Computed values

With r2SCAN, we obtain for tetragonal tungsten trioxide (P4/ncc) (at a pressure of 8 GPa) a calculated E<sub>g</sub>^dir of 1.703 eV. Experiment gives WO3 (P21/c) at ambient pressure a smallest direct gap of 3.5 eV (direct optical gap, photoelectrochemical).

With PBEsol, we obtain for gallium niobate (Pmc2<sub>1</sub>) (strained +0.75% in shear between [100] and [010]) a ⟨d<sub>NN</sub>⟩ of 1.832 Å, a min. O–1NN distance of 1.764 Å and a d<sub>max</sub> from O to its first coordination shell of 2.046 Å.

Calculations on ReTcB<sub>4</sub> (C2/m) ((001) biaxial strain, ε = +1.5%) with MACE-MPA-0 (machine-learned potential) yield a ΔE vs. the undeformed cell of 8.189 meV per atom and a mean in-plane stress σ<sub>∥</sub> (positive = tensile) of 9.452 GPa.

Calculations on empressite (AgTe) ((001) biaxial strain, ε = -3.6%) with PBE yield an electron band mass of 0.16 m₀.

Calculations on calcite-type gallium borate (R-3c) (uniaxially strained by -1% along [1-100]) with PBEsol yield an average volume per atom of 9 Å³ per atom. Experimentally, unstrained GaBO3 (R-3c) has a volume of 8.53 Å³/atom (100 K, diffraction).

With PBE+D3(BJ), we obtain for Mo3ReS8 (Imm2, #44) (+1.5% uniaxial strain along [100]) (remark: doubtful) a mean density of states in a window of roughly ±0.4 eV centred on E<sub>F</sub> of 0.256 states/eV per atom.

With MS2, we obtain for cubic perovskite BaMoO3 (Pm-3m) an average volume per atom of 13 Å³ per atom.

Calculations on rocksalt indium nitride with r2SCAN yield a Poisson's ratio (Hill) of 0.254, a polycrystalline longitudinal sound velocity of 6.266 km s⁻¹, a transverse elastic wave velocity in the polycrystal of 3.599 km s⁻¹ and a Debye temperature from elastic constants of 510.4 K. In experiments on InN (wurtzite, P63mc), the Debye temperature is 660 K (calorimetric, calorimetry).

Calculations on ordered Sc<sub>0.25</sub>Al<sub>0.75</sub>N (P3m1) with r2SCAN yield an electron band mass of 0.96 m₀.

With PBE, we obtain for CdZnSeTe (Pm) ((001) biaxial strain, ε = -2%) an average volume per atom of 29 Å³ per atom.

With PBE0, we obtain for TiSi4C5 (I-4m2) a calculated E<sub>g</sub>^dir of 2.570 eV.

With PBEsol, we obtain for ZrCuHg<sub>2</sub> (F-43m) ((001) biaxial strain, ε = +1%) an average volume per atom of 18 Å³ per atom. Measurements on unstrained ZrCuHg2 (F-43m) find a volume of 21.07 Å³/atom (diffraction).